First-principles data

Compound	Space group	Theory	Remark	Mean atomic volume [A^3/atom]	experiment
Ag2Cs3I	P4/mmm	HSE06	-	49.0	-
Cr2N	P42/mnm	MACE-MPA-0 (machine-learned potential)	-	9.6	Cr2N (P-31m): volume 9.97 Å³/atom (diffraction)
Ga2Cu4N	I41/amd	PET-MAD-S 1.6 (machine-learned potential)	doubtful: it relaxed to a cell whose proportions differ from the given one's by over 8%	12.4	-
Be4CdS3Te2	Imm2	r²SCAN	-	19.5	-